compound & space group & case & method & remark & result & measured \\
\hline
Ba$_2$NbTiO$_6$ & No. 123 & neutral V$_{\mathrm{Ba}}$ center, 30-atom cell & vdW-DF-cx & - & density of electronic states g(E) within roughly 0.4 eV on either side of the Fermi level 0.111 states/eV per atom & - \\
LiBiO$_3$ & No. 167 & N$_{\mathrm{O}}$ center, 16.7% N & LAK & - & net μ$_{spin}$ per cell 1 Bohr magnetons; maximum local spin moment 0.752 Bohr magnetons & - \\
Si$_2$GeN$_4$ & No. 11 & neutral V$_{\mathrm{N}}$ center (site 2 of 4), 28-atom cell, from the pure elements & DFT-PBEsol & doubtful: it includes the strain energy of another functional's geometry & energy of formation 4.64 eV & - \\
ScZnInO$_4$ & No. 160 & neutral Cu$_{\mathrm{i}}$ center, 28-atom cell, from the pure elements & MACE-MPA-0 (machine-learned potential) & - & energy of formation 2.81 eV & - \\
TiCuAl$_4$ & No. 119 & - & DFT-PBE & - & density of electronic states g(E) within roughly 0.4 eV on either side of the Fermi level 0.448 states/eV per atom & - \\
MoSeTe & No. 156 & neutral V$_{\mathrm{Te}}$ center (site 1 of 4), 36-atom cell, from the pure elements & optB88-vdW & doubtful: it includes the strain energy of another functional's geometry & energy of formation 2.13 eV & - \\
CuAu-type PtNi(110) surface & - & 7.6 Å film & DFT-PBE & - & density of electronic states g(E) within roughly 0.2 eV on either side of the Fermi level 2.115 states/eV per atom & - \\
FeSe$_2$ & No. 205 & - & PET-OMat-S (machine-learned potential) & - & formation energy -0.33 eV/atom & FeSe2 (Pnnm): formation enthalpy -108.7 kJ/mol, or -0.3755 eV/atom (powder, 298.15 K, assessed thermochemical data) \\
CoNiSi$_2$(100) surface & No. 4 & 4.4 Å film & DFT-PBE & - & density of electronic states g(E) within roughly 0.2 eV on either side of the Fermi level 0.578 states/eV per atom & - \\
α-CsReO4 & I41/amd & (001) surface, 7.3 Å film & DFT (r2SCAN) & - & electron affinity χ 2.96 eV & - \\
ordered In$_{0.5}$Ga$_{0.5}$Se & No. 156 & - & HSE06@PBE & - & calculated widest gap in the density of states around E$_F$ 0.987 eV; calculated energy of the lowest unoccupied state relative to the highest occupied state 0.987 eV & - \\
cuprite Cu$_2$O(111) surface & - & 4.9 Å film & DFT-PBEsol & - & surface formation energy 0.91 J/m^2 & - \\
FeCoMnNi & No. 99 & - & PET-OMat-S (machine-learned potential) & - & atomic volume 11.9 Å^3/atom & - \\
Sr$_2$H$_2$ClBr & No. 99 & S$_{\mathrm{Cl}}$ center, 1 in 4 & PBE+D3(BJ) & - & calculated widest gap in the density of states around E$_F$ 2.954 eV; calculated energy of the lowest unoccupied state relative to the highest occupied state 0.000 eV & - \\
HfWO4 & Cmmm & (010) surface, 7.0 Å film & DFT-PBE & - & workfunction 3.66 eV & - \\
AlSb(110) surface & - & 13.2 Å film & hybrid DFT (HSE06) & - & electron affinity χ 3.95 eV & electron affinity 3.6 eV ((110) face, photoelectric threshold minus the band gap) \\
AgAl$_3$ & No. 12 & Ge$_{\mathrm{Al}}$ center (next to 4 Ag and 8 Al), 1 in 27 & PET-OMat-S (machine-learned potential) & - & substitution energy 0.36 eV & - \\
Hf$_3$S$_4$Se$_2$ & No. 12 & 2D sheet, 2 layers & PET-OMAD-S+D3(BJ) (machine-learned potential) & - & energy of cleavage 0.70 J/m^2 & - \\
NaSnP & No. 36 & Ge$_{\mathrm{P}}$ center, under +1% of biaxial strain in the (10-10) plane (on the ordered crystal's own axes), 1 in 8 & DFT-PBE & - & substitution energy 1.22 eV & - \\
Co3Cu3Al2 & R-3m & (10-10) surface, 4.7 Å film & DFT-PBEsol & - & workfunction 4.77 eV & - \\
Cd$_2$HgS$_2$Se(11$\bar{2}$0) surface & No. 156 & 6.4 Å film & RPBE & - & electron affinity χ 3.82 eV & - \\
CuAu-ordered Al$_{0.5}$In$_{0.5}$As & No. 115 & Ga$_{\mathrm{In}}$ center, 1 in 8 & optB88-vdW & doubtful: it includes the strain energy of another functional's geometry & substitution energy -0.22 eV & - \\
TaVN$_2$(11$\bar{2}$0) surface & No. 187 & 4.3 Å film & DFT-PBE & - & density of electronic states g(E) within roughly 0.2 eV on either side of the Fermi level 1.028 states/eV per atom & - \\
Heusler ZrCo2Sn & Fm-3m & (110) surface, 8.8 Å film & r2SCAN+rVV10 & doubtful: it includes the strain energy of another functional's geometry & surface formation energy 2.24 J/m^2 & - \\
Ga$_2$Te$_3$ & No. 9 & - & DFT-PBE & - & Voigt–Reuss–Hill shear modulus 14.51 GPa; E$_{Hill}$ 35.17 GPa; polycrystalline longitudinal sound velocity 2.758 km s⁻¹; polycrystalline transverse sound velocity 1.667 km s⁻¹; Debye temperature (elastic) 170.7 K & Ga2Te3 (zinc-blende, F-43m): Debye temperature 245 K (polycrystal, from elastic constants, sound velocities) \\
ZrNF(110) surface & No. 216 & 5.5 Å film & DFT-PBEsol & - & mean nearest-neighbor separation 2.167 Å; film thickness t from the outermost nuclear positions 4.751 Å; shortest nearest-neighbor distance 2.114 Å & - \\
ordered Sn$_{0.25}$Ge$_{0.625}$Si$_{0.125}$ & No. 156 & B$_{\mathrm{Si}}$ center, 1 in 4 & rev-vdW-DF2 & doubtful: it includes the strain energy of another functional's geometry & substitution energy 0.76 eV & - \\
TiB & Pnma & (001) surface, 4.5 Å film & PET-OMAD-S (machine-learned potential) & - & surface formation energy 3.03 J/m^2 & - \\
ordered CaSn$_{0.5}$Ge$_{0.5}$ & No. 38 & In$_{\mathrm{Sn}}$ center, 12.5% In & DFT-PBEsol & - & density of electronic states g(E) within roughly 0.4 eV on either side of the Fermi level 0.438 states/eV per atom & - \\
CuZnS2 & P3m1 & (11-20) surface, 3.7 Å film & DFT-PBEsol & - & density of electronic states g(E) within roughly 0.2 eV on either side of the Fermi level 0.527 states/eV per atom & - \\
Ga3AlP2As2 & Pm & - & WC & - & calculated bandgap 1.18 eV & - \\
Ge$_2$Sb$_2$Te$_5$(010) surface & No. 8 & 9.0 Å film & DFT-PBEsol & - & surface formation energy 0.28 J/m^2 & - \\